ZrSnSe2S2 in P3m1, 2 + 2 superlattice by PBE+D3(BJ) -> calculated VBM–CBM gap 0.55 eV
Zr2CS MAX phase in P63/mmc by rSCAN -> calculated VBM–CBM gap 0.00 eV [observed: band gap 0 eV (211 MAX phase, hexagonal, metallic, no gap)]
LaYH₂O₄ in Pm, monoclinic, m/n superlattice, m = 1, n = 1 by DFT-PBE -> average volume per atom 12.5 Å3/atom
WTe2, sheet, two layers, turned 180°, Te over W by DFT-HSE06 (remark: doubtful: the step to a band edge, which was taken from another method's bands, may not hold here) -> calculated VBM–CBM gap 1.49 eV
H₂CaCdO₂Cl₂ in P3m1, trigonal, m/n superlattice, m = 3, n = 3 by DFT-PBEsol (remark: doubtful: it includes the strain energy of another functional's geometry) -> formation energy from the elements -1.67 eV atom⁻¹
marcasite-type FeSe₂ in Pnnm, orthorhombic by DFT-HSE06 -> calculated VBM–CBM gap 1.51 eV [observed: band gap 0.9 eV]
GeC, two-dimensional structure by DFT-HSE06 -> E_vac − E_VBM 5.29 eV
Pb3CdTe4 in C2/m by DFT-PBE -> calculated VBM–CBM gap 0.36 eV
BiSbSTe₂, two-dimensional structure, 2L, parallel, top-layer Te over bottom-layer Sb by DFT-HSE06 -> calculated direct gap Eg,dir 0.919 eV
HfV₂TiSi₈ in Amm2, orthorhombic by SevenNet-l3i5 (machine-learned potential) -> bulk modulus 159 GPa
Ni₂GeAl in P4/mmm, tetragonal by DFT (LDA) (remark: doubtful: it includes the strain energy of another functional's geometry) -> formation energy from the elements -0.40 eV atom⁻¹
Zr₄CN₃ in C2/m, monoclinic by optB86b-vdW -> average volume per atom 12.2 Å3/atom
C, sheet, two layers, parallel, C over C by DFT-r2SCAN (remark: doubtful) -> workfunction 4.33 eV
SnTe₂, two-dimensional structure, bilayer, one layer rotated by 180°, Te directly above Te by PBE+D3 (remark: doubtful) -> electronic DOS in a window of about ±0.2 eV centered on the Fermi energy 0.430 states/eV per atom
ZrSSe, sheet, two layers, parallel, S over Zr by PBE+D3(BJ) (remark: doubtful) -> E_vac − E_VBM 5.79 eV
InGaPBi in P3m1, trigonal by DFT (LDA) -> calculated VBM–CBM gap 0.00 eV